Simulation summary

Calculations on SnSi3 in Pmma with DFT-PBE yield a volume of 23.7 Å³ per atom.
With RPBE, we obtain for BaSi2 in P6/mmm (at 1 GPa) (remark: without LO-TO splitting) a highest zone-center phonon frequency of 386 cm⁻¹. Experimentally, BaSi2 (orthorhombic, Pnma) has a highest zone-centre phonon of 486 cm⁻¹ (film, Raman microscopy).
Calculations on MgGeAs2 in I-42d with DFT (r2SCAN) yield a shear modulus (Hill average) of 29.48 GPa, a Young's modulus (Hill average) of 76.03 GPa, an elastic constant C11 of 92.65 GPa, an elastic constant C12 of 44.28 GPa and an elastic constant C13 of 48.78 GPa.
With Stillinger-Weber (force field), we obtain for Hg4SSeTe2 in P-42m, No. 111 an elastic constant C44 of 20.92 GPa, a Poisson's ratio (Hill average) of 0.348, a longitudinal speed of sound in a polycrystal of 2.963 km/s, a transverse speed of sound in a polycrystal of 1.430 km/s and an elastic Debye temperature of 154.1 K.
With DFT-PBEsol, we obtain for HfSi2GeO8 in P-1, No. 2 (remark: without LO-TO splitting) a highest zone-center phonon frequency of 854 cm⁻¹.
With PBE0@PBE, we obtain for α-Ga2O3 a calculated band gap of 4.71 eV. In experiments on it, the band gap is 5.1 eV (α, corundum).
With HSE06@PBE, we obtain for HfSnSi2O8 in I-4m2 (-3.6% biaxial strain in the (001) plane, other dimensions held) a calculated smallest direct gap of 5.295 eV.
Calculations on Ga2AlAs3 in P3m1, No. 156 with HSE06@PBE yield a calculated band gap of 1.23 eV.
Calculations on NaYIr5Ag5 in Cmm2 (at 6 GPa) with r²SCAN+SOC yield a density of states within about 0.4 eV of the Fermi level of 0.573 states/eV per atom.
Calculations on rutile CrO2 (-2.4% biaxial strain in the (110) plane) with DFT-PBE yield a net magnetic moment of 0.67 μB per atom. When unstrained CrO2 (rutile, P42/mnm) is measured, the saturation moment per atom is 0.67 μB (0 K).
With DFT-PBEsol, we obtain for a sheet of BiScSTe2 a hole mass (harmonic mean over directions) of 0.360 m_e.
Calculations on L10 FePt in P4/mmm, No. 123 (-0.8% biaxial strain in the (001) plane) with DFT-PBE yield a lowest optical phonon at the zone centre (negative if imaginary) of 156.3 cm⁻¹.
With PBE+D3, we obtain for a sheet of SnSSe (+3% biaxial strain in its plane) (remark: doubtful) an electron affinity of 5.30 eV.
With rev-vdW-DF2, we obtain for CdSn5O6 in P4mm, No. 99 a density of 6.141 g/cm³, a mean distance to the nearest neighbour of 2.233 Å, a lattice constant a of 3.898 Å, a lattice constant c of 14.27 Å and a mean distance from the Cd site to its 4 nearest neighbours of 2.197 Å.
With DFT-PBEsol, we obtain for Ba3SrNb2O9 in P-3m1, No. 164 (+2% uniaxial strain along [0001]) an energy relative to the unstrained cell of 1.255 meV/atom and a uniaxial stress, positive in tension of 1.453 GPa.
With DFT-PBEsol, we obtain for wurtzite CdSe in P63mc a volume of 28.3 Å³ per atom. When it is measured, the volume is 28.05 Å³/atom (diffraction).
Calculations on RhCuAl in P3m1, No. 156 with PET-OMat-S (machine-learned potential) (remark: without LO-TO splitting) yield a highest zone-center phonon frequency of 355 cm⁻¹.
With DFT-PBE, we obtain for Ca2ZrPbO6 in P4/mmm, No. 123 a formation energy of -2.31 eV per atom.
Calculations on NbW3S8 in P-6m2, No. 187 (-2% biaxial strain in the (0001) plane) with DFT (LDA) yield a density of states within about 0.4 eV of the Fermi level of 0.188 states/eV per atom, an energy relative to the unstrained cell of 13.82 meV/atom and a mean in-plane stress, positive in tension of -6.663 GPa.
Calculations on a sheet of As2Te2Se with DFT-PBEsol yield a mean distance to the nearest neighbour of 2.619 Å, a height between the outermost atoms of 6.078 Å, a lattice constant a of 3.904 Å, a lattice constant b of 9.443 Å and a mean distance from the As site to its first shell of neighbours of 2.792 Å.
With PBE+U, we obtain for GdMoO4Cl in C2/m, No. 12 a lattice constant a of 10.37 Å, a lattice constant b of 7.404 Å, a lattice constant c of 6.968 Å and a β of the conventional cell of 106.9 °.
Calculations on HgZnSe2 in P6_3mc, No. 186 (P3m1 order with 50% unlike pairs) with PET-OMAD-S+D3(BJ) (machine-learned potential) yield an energy relative to the P3m1 order with 25% unlike pairs of -0.430 meV/atom.
Calculations on Mg2Pb in Fm-3m, No. 225 with DFT (r2SCAN) yield a lattice constant a of 6.821 Å, a density of 5.355 g/cm³ and a mean distance to the nearest neighbour of 2.953 Å. Experiment gives it a = 6.836 Å (antifluorite, 298 K) and a density of 5.1 g/cm³ (antifluorite).
Calculations on Ca2SrP2O8 in R-3m, No. 166 (+3.6% uniaxial strain along [0001], other dimensions held) with vdW-DF-cx yield a calculated smallest direct gap of 5.346 eV.
Calculations on DyBi2O4Cl in P4/mmm, No. 123 with DFT-PBE yield a volume of 17.3 Å³ per atom. In the lab, it shows a volume of 16.52 Å³/atom (diffraction).
With DFT (LDA), we obtain for WMo3S8 in P-6m2, No. 187 (+2% biaxial strain in the (0001) plane, other dimensions held) a calculated smallest direct gap of 1.365 eV.
With PBE+SOC, we obtain for rock salt TlBr in Fm-3m, No. 225 a bulk modulus of 16 GPa. In experiments on TlBr (Pm-3m), the bulk modulus is 22.4 GPa.
Calculations on TiRu2IrO8 in P2/m, No. 10 (-0.8% uniaxial strain along [100]) with vdW-DF2 yield a calculated band gap of 0.00 eV.
With DFT-PBEsol, we obtain for ε-FeSi in P213 (+1.6% uniaxial strain along [111], other dimensions held) a lowest optical phonon at the zone centre (negative if imaginary) of 208.4 cm⁻¹.
With PET-OMAD-S (machine-learned potential), we obtain for SnSi9 in I-4m2, No. 119 a bulk modulus of 80 GPa.
With DFT-PBE, we obtain for Ti3Sn in Pm-3m, No. 221 a density of 6.034 g/cm³, a mean distance to the nearest neighbour of 2.944 Å, a lattice constant a of 4.164 Å and a mean distance from the Ti site to its 12 nearest neighbours of 2.944 Å. When Ti3Sn (P63/mmc) is measured, the density is 6 g/cm³.
Calculations on Cu2MnGaTe4 in I-4, No. 82 (-1.6% biaxial strain in the (001) plane) with PET-OMat-S (machine-learned potential) yield a volume of 27.6 Å³ per atom.